Calculated properties

CdNi6V (No. 123) was studied in HISS, where its calculated band gap equals 0.0 eV. Within evGW0@r²SCAN, Sn3SeS5 (P3m1) (+1.5% biaxial strain in the (0001) plane) is found to have a calculated band gap of 2.0 eV. Within HSE06, Sc2SrBaTe6 (No. 8) is found to have a calculated band gap of 1.7 eV. TiIr2Al (I4/mmm) was studied in HSEsol+SOC, where its calculated band gap equals 0.0 eV. Within r2SCAN, Ti6Co4CuAg (I4/mmm) is found to have a calculated band gap of 0.0 eV. In experiments on In0.5Ga0.5N (alloy, wurtzite, P63mc), the band gap is 1.75 eV (film, 295 K, optical absorption). Within HLE16, ordered In0.5Ga0.5N (No. 122) (-1% (001) biaxial strain) is found to have a calculated band gap of 1.3 eV. Within evGW0@r²SCAN, MgLiCsS2 (No. 12) is found to have a calculated band gap of 5.3 eV. Zn2CdMgO4 (No. 119) (+3% (001) biaxial strain) was studied in M06-2X, where its calculated band gap equals 5.8 eV. Bi4SnSe7 (No. 164) was studied in HISS, where its calculated band gap equals 0.9 eV. Within r²SCANh, GaCaSr2N3 (No. 123) is found to have a calculated band gap of 0.4 eV. AgYBaSe3 (No. 63) was studied in PBEsol, where its calculated band gap equals 1.1 eV. Within LDA+SOC, TlNiCoMn (No. 216) (constrained to the MnCoNiSn lattice) is found to have a calculated band gap of 0.0 eV.